Computed values

At the GGA-PBE level, W (space group P63/mmc) shows a mean atomic volume of 16.4 Å³ per atom. When W (Im-3m) is measured, the volume is 15.85 Å³/atom (298 K, diffraction). At the GGA-PBEsol level, RhCuAl2 (space group P4/mmm) shows a mean atomic volume of 13.0 Å³ per atom. At the r²SCAN level, FePt (space group R-3m) shows a mean atomic volume of 14.0 Å³ per atom. Measurements on FePt (P4/mmm) find a volume of 13.70 Å³/atom (diffraction). At the r²SCAN level, ZrMn4Al8 (space group I4/mmm) shows a mean atomic volume of 13.9 Å³ per atom. At the SevenNet-l3i5 (machine-learned potential) level, AuCu2Sn (space group F-43m) shows a mean atomic volume of 16.5 Å³ per atom. According to r²SCAN, MgZn4O5 (space group C2/m) (-0.5% (001) biaxial strain) has a mean atomic volume of 9.6 Å³ per atom. At the GGA-PBE level, LaLuO3 (space group P-3m1) (at p = 6 GPa) shows a mean atomic volume of 14.0 Å³ per atom. At the GGA-PBEsol level, NiAuSn8 (space group C222) (+2% (001) biaxial strain) shows a mean atomic volume of 24.1 Å³ per atom. At the CHGNet 0.3.0 (machine-learned potential) level, InGaO3 (space group R-3) (+0.5% (0001) biaxial strain) shows a mean atomic volume of 11.6 Å³ per atom. As measured, unstrained InGaO3 (P63/mmc) has a volume of 11.42 Å³/atom (diffraction). At the DFT-LDA level, BiVSe4 (space group Cm) (at p = 1 GPa) shows a mean atomic volume of 22.2 Å³ per atom. According to RPBE, In3AlN4 (space group P-43m) has a mean atomic volume of 14.8 Å³ per atom. According to r2SCAN+D3(BJ)-ATM, Sc2O3 (space group Fdd2) has a mean atomic volume of 11.0 Å³ per atom. In the lab, Sc2O3 (Ia-3) shows a volume of 11.92 Å³/atom (diffraction). At the SevenNet-l3i5 (machine-learned potential) level, Tl3CeF6 (space group Fm-3m) (at p = 1.5 GPa) shows a mean atomic volume of 22.7 Å³ per atom. According to EAM (force field), PtAu (space group P-6m2) (+1.5% (0001) biaxial strain) has a mean atomic volume of 17.4 Å³ per atom. At the GGA-PBE level, La2O3 (space group P6/mmm) shows a mean atomic volume of 23.3 Å³ per atom. Experiment gives La2O3 (Ia-3) a volume of 18.62 Å³/atom (diffraction). According to PET-OMat-S (machine-learned potential), HfSiSe (space group P4/nmm) (-2% (001) biaxial strain) (remark: doubtful: it relaxed to a cell whose proportions differ from the given one's by over 8%) has a mean atomic volume of 20.0 Å³ per atom. When unstrained HfSiSe (P4/nmm) is measured, the volume is 18.27 Å³/atom (diffraction).